Computed values

Compound	Space group	Case	Theory	Volume [Å³ per atom]	measured
TlAgSe	P4/mmm	at 15 GPa	SevenNet-0 (machine-learned potential)	23.0	TlAgSe (Pnma) at ambient pressure: volume = 25.11 Å³/atom (diffraction)
RbAu4In6	P-6m2	-	SevenNet-l3i5 (machine-learned potential)	24.8	volume = 23.05 Å³/atom (293 K, diffraction)
WNbP2Br2	P-6m2	-	DFT (LDA)	18.2	-
TmFeNiSi$_{3}$	I4/mmm	-	DFT-PBE	14.9	-
TaNbAl$_{6}$	C2/m	at 4 GPa	MACE-MPA-0 (machine-learned potential)	15.0	-
SnSi$_{2}$O$_{6}$	C2	+1% uniaxial strain parallel to [100]	MACE-MPA-0+D3(BJ) (machine-learned potential)	14.2	-
LiScS$_{2}$	P3m1	+1.5% biaxial strain parallel to (0001)	CHGNet 0.3.0+D3(BJ) (machine-learned potential)	20.5	-
B$_{2}$Te$_{5}$	I4/m	-	DFT (LDA)	25.3	-
ZrTiH$_{2}$	Pm	-0.75% biaxial strain parallel to (001)	PET-MAD-S 1.6 (machine-learned potential)	11.4	-
Mg2GeSnO6	Cc	-	DFT (r2SCAN)	12.7	-
Sc$_{5}$YN$_{6}$	C2/m	-	DFT (r2SCAN)	12.0	-
ScBi$_{2}$FeO$_{6}$	R3	+0.5% biaxial strain parallel to (0001)	DFT-PBE	13.7	-
Si$_{4}$CSn$_{3}$	Pm	at 0.5 GPa	DFT (r2SCAN)	21.8	-
Ru$_{2}$Ag$_{2}$AlAs	P4mm	-	DFT-PBEsol	16.2	-
TiCd	Pm-3m	-	MACE-MPA-0 (machine-learned potential)	18.9	TiCd (P4/nmm): volume = 18.88 Å³/atom (diffraction)
Pb2SnTiO6	P4/mmm	-	DFT (LDA)	12.5	-
WMoS3Se	P3m1	-1.5% biaxial strain in the (0001) plane	GFN1-xTB (tight binding)	17.3	-
orthorhombic lanthanum dititanate	Cmc2$_{1}$	-0.5% biaxial strain parallel to (010)	DFT-PBEsol	12.4	unstrained La2Ti2O7 (P21): volume = 12.65 Å³/atom (diffraction)
Pb$_{2}$GaNbO$_{6}$	Amm2	-	DFT (r2SCAN)	12.9	-
Nb$_{2}$O$_{5}$ (niobium pentoxide)	Cm	-	DFT (r2SCAN)	12.8	Nb2O5 (C2/c): volume = 11.91 Å³/atom (diffraction)
MgCd$_{2}$ZnO$_{4}$	Amm2	-	MACE-MPA-0 (machine-learned potential)	14.5	-
MgZnO$_{2}$	C2/c	-	rigid-ion Morse (force field)	9.3	-
W$_{4}$Se$_{7}$Te	Cm	+0.8% uniaxial strain parallel to [010]	GFN1-xTB (tight binding)	19.0	-
Zn$_{2}$SSe	Cm	-	DFT-PBEsol	20.8	-
LiCaSn	P-6m2	-	PET-OMat-S (machine-learned potential)	25.3	-
SnGeO$_{2}$S$_{2}$	Cmmm	at 8 GPa	MACE-MPA-0 (machine-learned potential)	14.9	-
TaRu$_{3}$	Pm-3m	-	PET-OMat-S (machine-learned potential)	14.8	-
VW2Ge3Si3	I4mm	-	DFT (r2SCAN)	14.0	-
Li$_{2}$Al$_{4}$PtNi	R-3m	-	PET-OMat-S (machine-learned potential)	13.4	-
CrSi (chromium monosilicide)	P2$_{1}$3	-	PET-OMAD-S (machine-learned potential)	11.7	volume = 12.33 Å³/atom (diffraction)
OsSe2	Pa-3	-1.2% biaxial strain in the (001) plane	DFT-PBEsol	17.2	unstrained OsSe2 (Pa-3): volume = 17.52 Å³/atom (diffraction)
Ni$_{2}$AuSn	Fm-3m	-	DFT (r2SCAN)	14.4	-